Simulation summary

Crystal	Symmetry	Theory	Result	experiment
Sr5CaSi2O10	P4cc	HSE	calculated E_g (direct) 5.28 eV; theoretical density 4.29 g/cm³; decomposition energy (negative if stable) 28 meV atom⁻¹	-
Cu4SiTe4	Pnma, no. 62	HSE	calculated E_g (direct) 0.92 eV	-
CdBeS2	I-42d, no. 122	HSE	calculated E_g (direct) 3.56 eV	-
LiSrCaMg2AlN4	P21/m	HSE	calculated E_g (direct) 3.36 eV	-
indium monosulfide	Pnnm, no. 58	HSE	calculated E_g (direct) 2.65 eV; bandgap calculated with spin–orbit coupling (SOC) 2.53 eV; theoretical density 4.77 g/cm³; decomposition energy (negative if stable) 18 meV atom⁻¹	smallest direct gap = 2.45 eV (single crystal, 290 K, electroreflectance), band gap = 2.07 eV (orthorhombic, 4.2 K), density = 5.18 g/cm³
ordered GaSb0.75As0.25	I-42m, no. 121	HSE	calculated E_g (direct) 0.86 eV; bandgap calculated with spin–orbit coupling (SOC) 0.65 eV	GaSb0.75As0.25 (alloy, F-43m): band gap = 0.68 eV (polycrystal, 300 K, optical)
PbZn6Ga8Se20	I-4, no. 82	HSE	calculated E_g (direct) 1.29 eV	-
CuCdAl2Si3BN8	Pc, no. 7	HSE	calculated E_g (direct) 3.88 eV; theoretical density 4.63 g/cm³	-
YIr(CN)4	I4/m, no. 87	r²SCAN	calculated E_g (direct) 2.33 eV	-
CsBaTa2O6F	P4/mmm, no. 123	HSE	calculated E_g (direct) 4.92 eV; bandgap calculated with spin–orbit coupling (SOC) 4.18 eV; theoretical density 6.89 g/cm³; decomposition energy (negative if stable) 3 meV atom⁻¹	-
TlIn3(OH)8F4	P-1, no. 2	HSE06+D3	calculated E_g (direct) 3.65 eV; bandgap calculated with spin–orbit coupling (SOC) 3.63 eV; theoretical density 4.96 g/cm³; decomposition energy (negative if stable) 8 meV atom⁻¹	-
YAl3C3	R3m, no. 160	HSE	calculated E_g (direct) 1.94 eV; bandgap calculated with spin–orbit coupling (SOC) 1.25 eV	-
Rb2LiSc5Ta2W6O32	P2, no. 3	HSE	calculated E_g (direct) 4.78 eV; bandgap calculated with spin–orbit coupling (SOC) 4.75 eV; theoretical density 6.52 g/cm³; decomposition energy (negative if stable) 45 meV atom⁻¹	-
Ba6Zn6ZrS14	I4/mcm, no. 140	HSEsol	calculated E_g (direct) 2.60 eV; bandgap calculated with spin–orbit coupling (SOC) 2.54 eV; theoretical density 4.54 g/cm³; decomposition energy (negative if stable) 4 meV atom⁻¹	-
LiMgCdAlS4	Pc, no. 7	HSE	calculated E_g (direct) 4.03 eV	-
CaLaScHfO6	Pc, no. 7	HSE	calculated E_g (direct) 5.90 eV	-
NaBC	P-6m2, no. 187	HSE	calculated E_g (direct) 1.81 eV	-
Y2NF3	I-42d, no. 122	HSE	calculated E_g (direct) 4.92 eV; bandgap calculated with spin–orbit coupling (SOC) 4.63 eV	-
KNaBaO2	P-3m1, no. 164	r2SCAN+rVV10	calculated E_g (direct) 3.13 eV	-
Ba3Si6O12N2	R-3, no. 148	HSE	calculated E_g (direct) 6.62 eV	-
Na3CuAl4O8	P1, no. 1	HSE	calculated E_g (direct) 3.28 eV; theoretical density 3.12 g/cm³; decomposition energy (negative if stable) 40 meV atom⁻¹	-
Cs2AgTaTe4	Fddd, no. 70	r2SCAN+rVV10	calculated E_g (direct) 1.57 eV	-
Zr2SnO5	P21/c	r2SCANh	calculated E_g (direct) 3.34 eV; bandgap calculated with spin–orbit coupling (SOC) 3.16 eV; theoretical density 6.15 g/cm³; decomposition energy (negative if stable) 42 meV atom⁻¹	-
Ba3Si4Te	I4/mcm	HSE	calculated E_g (direct) 1.28 eV	-
Sc6WN8	Fm-3m, no. 225	r²SCAN	calculated E_g (direct) 0.72 eV	-
BaHgS2	Pmc2_1, no. 26	HSE	calculated E_g (direct) 2.03 eV	-
Ba3AgIO7	Cmcm, no. 63	HSE	calculated E_g (direct) 2.19 eV; bandgap calculated with spin–orbit coupling (SOC) 1.73 eV	-
Na4MgIn2GeSe2S6	P2/m	r2SCANh	calculated E_g (direct) 1.28 eV; bandgap calculated with spin–orbit coupling (SOC) 1.03 eV; theoretical density 3.84 g/cm³; decomposition energy (negative if stable) 78 meV atom⁻¹	-
beta-gold monoselenide	-	HSE	calculated E_g (direct) 1.35 eV	-
LiTiSiN3	Cc, no. 9	r²SCAN	calculated E_g (direct) 2.84 eV	-
tetragonal Na3PS4	P-421c	HSE	calculated E_g (direct) 3.44 eV; theoretical density 2.19 g/cm³; decomposition energy (negative if stable) -44 meV atom⁻¹	band gap = 4.05 eV (powder, UV-vis diffuse reflectance); Na3PS4 (cubic, I-43m): density = 2.2 g/cm³ (approximate value)
Cu2BeGeSe4	I-4	HSE	calculated E_g (direct) 1.49 eV; bandgap calculated with spin–orbit coupling (SOC) 1.33 eV	-